Simulation summary

PBE0 run on Cd4MgHgBe2Te8 (Imm2), +3.6% shear strain between [001] and [010] finished: theoretical band gap = 2.3 eV
EV93 run on AmCl2 (#14) finished: theoretical band gap = 1.1 eV
DFT-HSE06 run on CoNi2Ag3In6 (#6) finished: theoretical band gap = 0.0 eV
DFT-HSE06 run on Ga3TiSn2N2 (P3m1), on the lattice of Sc3TiSn2N2 finished: theoretical band gap = 0.0 eV
DFT-r2SCAN run on TaCoAl5 (P4/mmm), on the lattice of HfCoAl5 finished: theoretical band gap = 0.0 eV
r²SCAN+D3(BJ) run on VPd6In (#123), at a pressure of 2.5 GPa finished: theoretical band gap = 0.0 eV
HISS run on Ta3Ti2W3 (#71), [001] axis strained uniaxially by -1.6% finished: theoretical band gap = 0.0 eV
r²SCAN+D3(BJ)+SOC run on Se (#136) finished: theoretical band gap = 0.0 eV; vs measured: Se (P3121): band gap = 1.8 eV (0 K)
PBEsol+DMFT run on B19 TiAu (#51) finished: theoretical band gap = 0.0 eV
DFT (LDA) run on HfZr2S3Se3 (#146), uniaxially strained by -1.5% along [11-20], zero transverse strain finished: theoretical band gap = 0.4 eV
DFT-HSE06 run on Cd2ZnTe3 (#156) finished: theoretical band gap = 1.7 eV
HSE03 run on Au8InSn2 (C2/m) finished: theoretical band gap = 0.0 eV
sX-LDA run on KTlCdSnS4 (I222) finished: theoretical band gap = 2.8 eV
DFT-PBEsol run on ilmenite ZnSnO3, [0001] axis strained uniaxially by -3% finished: theoretical band gap = 1.4 eV; vs measured: unstrained ZnSnO3 (R-3): optical gap = 3.7 eV (at an unstated temperature, by optical absorption)
DFT-r2SCAN run on Nb2VPt (#131), spin-polarized, FM finished: theoretical band gap = 0.0 eV
DD-RSH-CAM run on 2H-WTe2, at a pressure of 4 GPa finished: theoretical band gap = 0.9 eV; vs measured: WTe2 (1T' monolayer, Pmn21): band gap = 0.06 eV (monolayer, film, ARPES)